DFT results

Hf$_2$WS$_3$Se$_3$ in P3m1 was studied in r2SCAN+rVV10 (remark: without LO-TO splitting), where its maximum zone-center phonon frequency (no LO-TO splitting) equals 347 cm⁻¹.
Within PBEsol, CaPtSiN in P4/nmm is found to have an elastic constant C$_{33}$ of 258.9 GPa, an elastic constant C$_{44}$ of 55.29 GPa, a Hill-averaged Poisson ratio of 0.300, an isotropic aggregate V$_P$ of 5.443 km s⁻¹, a speed of sound (shear waves, polycrystal) of 2.910 km s⁻¹ and a Debye temperature from elastic constants of 386.2 K.
Zr$_2$PdNiCu$_2$In$_2$ in P-4m2 was studied in HSE12s, where its mean density of states in a window of roughly ±0.2 eV centred on E$_F$ equals 0.292 states/eV per atom.
Within GLLB-SC, LiIrSe₂ in R3̄m, #166 (-1.5% biaxial strain in the (11-20) plane) is found to have a calculated band gap of 1.42 eV.
Ta$_2$Nb$_2$CN in P3m1 (biaxial ε$_∥$ = -2%, (11-20) plane) was studied in PET-OMat-S (machine-learned potential), where its minimum optical phonon frequency ω$_{min}$ at the Γ point (imaginary modes negative) equals 54.95 cm⁻¹.
the zirconium niobium arsenide ZrNbAs in I4/mmm was studied in PET-OMAD-S (machine-learned potential), where its average volume per atom equals 17.9 A^3/atom.
Within MEAM (force field), Cu in Fm-3m (uniaxially strained by -2% along [001]) is found to have an elastic strain energy of 1.046 meV per atom and a σ$_{uniaxial}$ (tensile > 0) of -1.380 GPa.
Within PBEsol, BeZn$_4$SeTe$_4$ in Imm2 (biaxial ε$_∥$ = +0.75%, (001) plane) is found to have an average volume per atom of 25.7 A^3/atom.
Within MS1, titanite-type CaGe2O5 in C2/c is found to have an average volume per atom of 11.6 A^3/atom. Measurements on CaGe2O5 (P1) find a volume of 11.28 Å³/atom (diffraction).
the cesium lithium iodide CsLiI$_2$ in P4/nmm (uniaxially strained by -3% along [001]) was studied in GW (G₀W₀@r2SCAN), where its calculated band gap equals 5.84 eV.
Within vdW-DF-cx, the Ir-Cu-In compound IrCuIn$_4$ in P4/mmm is found to have a mean density of states in a window of roughly ±0.2 eV centred on E$_F$ of 0.476 states/eV per atom.
the lanthanum lutetium lithium oxide La$_3$LuLi$_4$O$_4$ in I4mm was studied in r2SCAN, where its formation energy from the elements equals -2.04 eV per atom.
Within HSE06, the potassium rhodium selenide KRhSe$_2$ in R3m (biaxial ε$_∥$ = -1.5%, (0001) plane) is found to have a minimum optical phonon frequency ω$_{min}$ at the Γ point (imaginary modes negative) of 98.54 cm⁻¹.
Within GW (G₀W₀@PBE), the rubidium gold selenide RbAuSe in Cmcm is found to have a calculated E$_g$ (direct) of 3.242 eV.
Within HSE06, the yttrium lutetium cobalt carbide Y$_3$LuCo$_4$C$_4$ in I-42m (remark: doubtful) is found to have a mixing enthalpy with respect to P42/mmc YCoC and P42/mmc LuCoC of 1.190 meV per atom.
D1a Ni$_4$W was studied in HSEsol, where its mean density of states in a window of roughly ±0.2 eV centred on E$_F$ equals 0.509 states/eV per atom.
Within LAK, the Cr-Sn compound CrSn$_2$ in I4/mmm is found to have a formation energy from the elements of 0.78 eV per atom.
Hg$_2$SnSiBi$_4$ in I-4 was studied in r2SCAN, where its formation energy from the elements equals 0.19 eV per atom.
the Mn-Co-In compound Mn$_2$Co$_3$In in Cmmm was studied in PET-OMat-S (machine-learned potential), where its minimum optical phonon frequency ω$_{min}$ at the Γ point (imaginary modes negative) equals 95.54 cm⁻¹.
Within PET-MAD-S 1.6 (machine-learned potential), the Ba-Sr-Pd-Sn compound Ba$_2$SrPd$_6$Sn$_3$ in C2/m is found to have a B$_0$ of 55 GPa.
the gallium yttrium nitride Ga$_2$Y$_3$N$_5$ in R3m was studied in r2SCAN, where its formation energy from the elements equals -1.07 eV per atom.
Within PBEsol+D3(BJ)-ATM, the sodium tantalum fluoride NaTaF$_6$ in Fm-3m (remark: doubtful) is found to have an electron band mass of 7.09 m_0.
the La-Pd-In-Ga compound LaPdInGa$_2$ in F222 was studied in HISS, where its average volume per atom equals 21.0 A^3/atom.
the iridium platinum germanide IrPtGe in F-43m was studied in PET-OMat-S (machine-learned potential), where its VRH shear modulus G equals 69.37 GPa, its VRH-averaged elastic modulus E equals 186.4 GPa, its elastic constant C$_{11}$ equals 354.6 GPa, its elastic constant C$_{12}$ equals 121.0 GPa, its elastic constant C$_{44}$ equals 48.27 GPa and its Hill-averaged Poisson ratio equals 0.344.
Within PBEsol, Mg4PtCuGe2 in P-6m2 is found to have a mean density of states in a window of roughly ±0.2 eV centred on E$_F$ of 0.348 states/eV per atom, a VRH shear modulus G of 33.80 GPa, a VRH-averaged elastic modulus E of 88.68 GPa, an elastic constant C$_{11}$ of 143.0 GPa, an elastic constant C$_{12}$ of 94.54 GPa and an elastic constant C$_{13}$ of 34.35 GPa.
Sr$_3$CaSO$_3$ in Pm-3m was studied in HSE06 (remark: doubtful: the cell and its end members may not have kept one structure), where its mixing enthalpy with respect to Pm-3m Sr$_3$CaO$_4$ and Pm-3m Sr$_3$CaS$_4$ equals 279.3 meV per atom.
Within r2SCAN-L, Pt2Mo-type VNi$_2$ (biaxial ε$_∥$ = -1.6%, (001) plane) is found to have a mean density of states in a window of roughly ±0.2 eV centred on E$_F$ of 0.815 states/eV per atom and an average Fermi velocity of 3.598 10⁵ m/s.
Within PBEsol, In$_4$PAs$_2$Sb in P-4m2 is found to have an average volume per atom of 29.0 A^3/atom.
Within PET-MAD-S 1.6+D3(BJ) (machine-learned potential), Ga$_2$Al$_4$P$_3$As$_3$ in P-4m2 is found to have a B$_0$ of 74 GPa.
AgCu$_2$AsSe$_4$ in Pmn2$_1$ was studied in PBEsol, where its average volume per atom equals 22.2 A^3/atom.
NaHSe in R3m was studied in HSE06, where its calculated E$_g$ (direct) equals 3.525 eV.
Within HISS, the Hf-Hg compound Hf$_5$Hg in P4/mmm is found to have an average volume per atom of 22.3 A^3/atom.